DFT results

At the RS-DDH level, hexagonal triberyllium dinitride (biaxially strained by +2.4% in the (0001) plane) shows a calculated electronic band gap of 5.28 eV. Measurements on Be3N2 (Ia-3) find a band gap of 3.8 eV (film, ellipsometry).
At the HSE06 level, ordered CdS₀.₅Se₀.₅ [No. 141] (biaxially strained by +0.75% in the (001) plane) shows a calculated electronic band gap of 0.62 eV.
At the LAK level, MgCdS2 [R3m] shows a calculated electronic band gap of 2.68 eV.
At the HSEsol level, CaMg5Sb4 [P-3m1] shows a calculated electronic band gap of 0.78 eV.
At the HSE06 level, BiFr₄AsSb₄ [No. 42] shows a calculated electronic band gap of 0.64 eV.
At the HSE03+SOC level, AgLi₂AsS₄ [No. 121] (biaxially strained by +4.5% in the (100) plane, cell otherwise fixed) shows a calculated electronic band gap of 2.24 eV.
At the PBEsol level, magnesium hexafluorostannate [No. 148] shows a calculated electronic band gap of 5.19 eV.
According to HISS+SOC, YLaCN₂O₂ [No. 156] (at 5 GPa) has a calculated electronic band gap of 5.71 eV.